| compound | symmetry | case | experiment | functional | remark | ρ(300 K) [μΩ·cm] |
|---|---|---|---|---|---|---|
| D022 niobium trialuminide | #139 | - | - | DFT-r2SCAN | doubtful | 22 |
| B2 RuTi | #221 | - | - | DFT-r2SCAN | - | 5 |
| scandium iridium silicide (ScIrSi$_3$) | #107 | - | - | DFT-r2SCAN | - | 36 |
| Ta2Nb3 | R-3m | on the lattice of Ta2Mo3 | - | DFT-PBEsol | - | 14 |
| rock-salt hafnium carbide | #225 | - | resistivity = 40 μΩ cm (cubic, 293 K) | DFT-PBEsol | - | 13 |
| TaWMo$_2$ intermetallic | #225 | - | - | DFT-PBEsol | doubtful | 5 |
| body-centered cubic vanadium | - | - | resistivity = 20.2 μΩ cm (300 K) | DFT-r2SCAN | doubtful | 33 |
| CrB-type niobium monoboride | - | - | resistivity = 65 μΩ cm | DFT-PBEsol | - | 9 |
| B2 ruthenium aluminide | #221 | +2.4% biaxial strain in the (001) plane | unstrained RuAl (Pm-3m): resistivity = 14.3 μΩ cm (polycrystal, 300 K, van der Pauw) | DFT-r2SCAN | - | 8 |
| hcp cadmium | - | -1.5% biaxial strain in the (10-10) plane | unstrained Cd (P63/mmc): resistivity = 7.27 μΩ cm (295 K, residual resistivity subtracted) | DFT-PBEsol | - | 7 |
| YMg intermetallic | #221 | on the lattice of YZn | - | DFT-r2SCAN | - | 46 |
| AlB2-type niobium diboride | - | - | resistivity = 32 μΩ cm (hexagonal) | DFT-r2SCAN | - | 10 |